Within PBEsol, orthorhombic AlGa2PAs2 in Imm2 is found to have a mean atomic volume of 21.9 Å3/atom.
orthorhombic InGa2N3 in C2221 was studied in r2SCAN, where its ρ equals 6.480 g/cm^3, its mean nearest-neighbour (NN) spacing equals 1.987 angstrom, its a-axis length equals 4.684 angstrom, its cell length b equals 13.90 angstrom and its unit cell dimension c equals 4.665 angstrom.
tetragonal Cr3P in I-4 (+1.5% biaxial strain in the (001) plane) was studied in r2SCAN (remark: doubtful: the average over energy may be far from the value at the Fermi level itself, and can even change the other way), where its DOS within ~0.4 eV of EF equals 0.942 states/eV per atom.
monoclinic Nb3MoS8 in Cm (+1.2% biaxial strain in the (100) plane) was studied in PBE+D3(BJ), where its DOS within ~0.4 eV of EF equals 0.522 states/eV per atom, its E_strained − E_unstrained equals 3.629 meV atom⁻¹ and its mean in-plane normal stress in the tension-positive convention equals 2.889 GPa.
CsCl-type LaZn in Pm-3m (-1% biaxial strain in the (111) plane) was studied in PBE, where its min. optical phonon freq. at Γ (imag. as negative) equals 111.1 1/cm.
Li4TaBiV2O12 in R3 (+0.8% biaxial strain in the (0001) plane) was studied in MACE-MPA-0 (machine-learned potential), where its mean atomic volume equals 10.7 Å3/atom.
Within PBE+D3(BJ), trigonal In2SSe2 in P3m1 (at 1.5 GPa) is found to have an a-axis length of 3.885 angstrom, a unit cell dimension c of 9.026 angstrom, a ρ of 5.906 g/cm^3, a mean nearest-neighbour (NN) spacing of 2.649 angstrom, a minimum first-shell distance around In of 2.538 angstrom and a maximum distance from In to its first-shell neighbors of 2.913 angstrom.
Within PET-MAD-S 1.6 (machine-learned potential), SiC in P3m1 is found to have a ΔE relative to P63mc of 1.33 meV atom⁻¹.
tetragonal Ga2AlP3 in I-4m2 was studied in GFN1-xTB (tight binding), where its G_VRH equals 37.89 GPa, its VRH Young's modulus equals 96.14 GPa, its C11 equals 126.5 GPa, its C12 equals 29.79 GPa, its C13 equals 51.83 GPa and its C33 equals 103.7 GPa.
Within r2SCAN, orthorhombic CrTaO4 in Cmmm (-1% biaxial strain in the (001) plane) is found to have a calculated energy gap of 0.60 eV. In the lab, unstrained CrTaO4 (alloy, P42/mnm) shows a band gap of 2.82 eV (UV-vis diffuse reflectance).
Within PBE+D3(BJ), CuSeO4 in Cmcm is found to have a maximum spin magnetic moment on a single atom of 0.640 Bohr magnetons. In the lab, CuSeO4 (Pnma) shows an ordered moment of 0.9 μB (for Cu, 7.2 K).
Within r2SCAN, TiNbCuAl5 in P4/mmm (+2% biaxial strain in the (001) plane) is found to have a calculated energy gap of 0.00 eV.